| Crystal | Space group | Case | experiment | Functional | Remark | Maximum zone-center phonon frequency (no LO-TO splitting) [1/cm] |
|---|---|---|---|---|---|---|
| Na3Li3TePo2 | Imm2, No. 44 | +1.5% uniaxial strain along [001] | - | r2SCAN meta-GGA | without LO-TO splitting | 256 |
| ordered Ba0.5Ca0.5Eu2 | P4/mmm, No. 123 | - | - | r2SCAN meta-GGA | without LO-TO splitting | 113 |
| AgCoP | F-43m | on the lattice of RhCoP | - | DFT (PBEsol) | without LO-TO splitting | 389 |
| tetragonal barium tungsten oxide | - | +3.6% shear strain between [110] and [001] | unstrained BaWO4 (scheelite, I41/a): highest zone-centre phonon 926 cm⁻¹ (single crystal, 300 K, Raman scattering) | PET-OMat-S (machine-learned potential) | without LO-TO splitting | 869 |
| HfPt | Pmma, No. 51 | - | - | HSE06 hybrid DFT | without LO-TO splitting | 147 |
| BaRh3B2 | P6/mmm | - | - | HSE06 hybrid DFT | without LO-TO splitting | 570 |
| GaAl3As2Sb2 | P3m1 | - | - | PET-OMat-S (machine-learned potential) | without LO-TO splitting | 353 |
| Sc2ZrN3 | Immm, No. 71 | -1.5% uniaxial strain along [010], other dimensions held | - | DFT (PBEsol) | without LO-TO splitting | 556 |
| In5GaSe3S3 | P3m1, No. 156 | - | - | rVV10 | without LO-TO splitting | 267 |
| Pb2SrS3 | Immm, No. 71 | - | - | PET-MAD-S 1.6 (machine-learned potential) | without LO-TO splitting | 222 |
| Ag2HgSiS4 | I-42m | - | - | r2SCAN meta-GGA | without LO-TO splitting | 504 |
| Fr2AgBiBr2Cl4 | I4/mmm | - | - | DFT (PBEsol) | without LO-TO splitting | 248 |
| FeAu7 | Fm-3m, No. 225 | - | - | r2SCAN meta-GGA | not the ground state; without LO-TO splitting | 155 |
| CoNbO3 | R-3, No. 148 | - | - | PET-OMat-S (machine-learned potential) | not the ground state; without LO-TO splitting | 549 |
| In5N3P2 | R3m, No. 160 | - | - | DFT (PBEsol) | without LO-TO splitting | 534 |
| B7NP6 | I-4m2 | - | - | DFT (PBEsol) | without LO-TO splitting | 860 |
| Te2P2Se | R-3m | - | - | r2SCAN+D3(BJ) | without LO-TO splitting | 331 |
| MnFe2Sn | Fm-3m, No. 225 | - | - | HSE06 hybrid DFT | not the ground state; doubtful; without LO-TO splitting | 236 |
| Ta2Mn3Si | R-3m | - | - | r2SCAN meta-GGA | without LO-TO splitting | 493 |
| Ca4MgTe5 | Immm, No. 71 | - | - | DFT (PBEsol) | without LO-TO splitting | 214 |
| titanium(IV) sulfide (TiS2) | Pa-3, No. 205 | - | - | DFT (PBEsol) | without LO-TO splitting | 321 |
| Cs3AuI2 | I4/mmm, No. 139 | - | - | PET-MAD-S 1.6+D3(BJ) (machine-learned potential) | without LO-TO splitting | 78 |
| Ta2W3Ge | R-3m, No. 166 | - | - | MACE-MPA-0 (machine-learned potential) | without LO-TO splitting | 253 |
| dimanganese nitride (Mn2N) | P63/mmc, No. 194 | +3.6% biaxial strain in the (0001) plane, other dimensions held | - | MACE-MPA-0 (machine-learned potential) | without LO-TO splitting | 403 |